First-principles data

compound; symmetry; method; static dielectric constant; experiment
HgMoO4; C2/c; DFT-r2SCAN; 12; -
Ca5P8; C2/m; r2SCAN+rVV10; 15; -
Sr4CaO(O2)4; I4/mmm; DFT-HSE06; 23; -
Pb3I2Cl4; R-3m; r2SCAN+rVV10; 20; -
K2MoO3Se; C2/m; r2SCAN+rVV10; 7; -
La2O(IO3)(IO4); Pca21; r2SCAN+D4; 15; -
NaBeH3; P212121; DFT-HSE06; 8; -
Zn2(NO3)Cl3; C2; r2SCAN+rVV10; 5; -
BiSb3O6; P-1; r2SCAN+rVV10; 45; -
KMgScTe3; Cmcm; DFT-r2SCAN; 16; -
PbHfF6; R-3; DFT-r2SCAN; 8; -
LiHoCu2Cl6; Pmn21; DFT-r2SCAN; 6; -
RbInTe2; I4/mcm; r2SCAN+rVV10; 10; -
NaAlSiO4; P1; r2SCAN+rVV10; 5; NaAlSiO4 (nepheline, P63): static permittivity 6.2 (at 50 Hz)
AlSb; F-43m; r2SCAN+rVV10; 11; static permittivity 12.04
ScSbO4; Cmmm; DFT-r2SCAN; 14; -